Calculated properties

We ran vdW-DF2 on tetragonal B<sub>4</sub>Ce [P4/mbm, no. 127] and found that its volume is 11 A^3/atom. Measurements on it find a volume of 10.64 Å³/atom (diffraction).

When L21 AlCo<sub>2</sub>Ti is calculated with vdW-DF2, the volume is 13 A^3/atom.